Calculated properties

Q: What does hybrid DFT (HSE06) give for Sc2Pt4ZnCd (Cmmm)?
A: The mean atomic volume is 16.4 Å³ per atom.

Q: What does vdW-DF3-opt2 give for stannite Cu$_2$ZnSnS$_4$?
A: The mean atomic volume is 19.9 Å³ per atom.
Experiment gives Cu2ZnSnS4 (I-4) a volume of 20.02 Å³/atom (293 K, diffraction).

Task: estimate the AM05 result for Mg3Pt2Ag (P4/mmm).
Answer: mean atomic volume 16.1 Å³ per atom

Q: What does HSE06+D3(BJ) give for As4O5 (P21/m)?
A: The mean atomic volume is 17.4 Å³ per atom.

Task: estimate the DFT (r2SCAN) result for B$_3$AlNSb$_3$ (R3m, No. 160).
Answer: mean atomic volume 17.2 Å³ per atom

Task: estimate the r²SCAN+SOC result for GaInNAs (Pmn2$_1$, No. 31) ((001) biaxial strain, ε = -1%).
Answer: mean atomic volume 18.6 Å³ per atom

Task: estimate the DFT-PBEsol result for lanthanum lithium indium oxide (LaLi$_2$InO$_4$) (P$\bar{3}$m1, No. 164).
Answer: mean atomic volume 15.6 Å³ per atom

Task: estimate the r²SCAN0 result for magnesium gallium oxide (MgGa$_2$O$_4$) (Cmcm, No. 63).
Answer: mean atomic volume 9.2 Å³ per atom

Q: What does DFT (r2SCAN) give for Al$_8$In intermetallic (I4/mmm, No. 139)?
A: The mean atomic volume is 17.0 Å³ per atom.

Q: What does DFT-PBEsol give for monoclinic AlNbO$_4$ ((001) biaxial strain, ε = -2%)?
A: The mean atomic volume is 11.4 Å³ per atom.

Q: What does DFT (r2SCAN) give for Li$_3$BrICl (Cc, No. 9) ((100) biaxial strain, ε = -0.75%)?
A: The mean atomic volume is 25.5 Å³ per atom.

Task: estimate the DFT (r2SCAN) result for TiMoN2 (Pnnm).
Answer: mean atomic volume 9.8 Å³ per atom